| Crystal | Symmetry | Case | Method | Result | experiment |
|---|---|---|---|---|---|
| fcc Co | - | - | PBEsol | DOS within ~0.2 eV of EF 1.144 states/eV per atom; mean carrier speed at the Fermi energy 3.774 10⁵ m/s; spin polarization near the Fermi level -73.95 %; Hill shear modulus 111.6 GPa; E_VRH 288.1 GPa; elastic tensor component C11 318.0 GPa | Young's modulus = 199.7 GPa (β (fcc), 298 K), C11 = 225 GPa (298 K); Co (P63/mmc): shear modulus = 77 GPa (polycrystal, 298 K) |
| Sn₂CO₂ | - | freestanding sheet | HSE06@PBE | electron affinity χ 5.82 eV | - |
| CuAsTe₂ | R3m | at 4 GPa | PBE | unit-cell parameter a 3.778 angstrom; c-axis lattice parameter 21.78 angstrom; ρ 7.286 g/cm3; mean nearest-neighbour (NN) spacing 2.688 angstrom; ⟨d⟩ from the As site to its 7 NNs 2.770 angstrom | - |
| SrCo₂O₃ | Cmmm | -0.8% biaxial strain in the (010) plane | PBE | unit-cell parameter a 3.804 angstrom; b 11.47 angstrom; c-axis lattice parameter 3.654 angstrom; ρ 5.282 g/cm3; mean nearest-neighbour (NN) spacing 1.999 angstrom; shortest Co–neighbor distance in the first coordination shell 1.856 angstrom | - |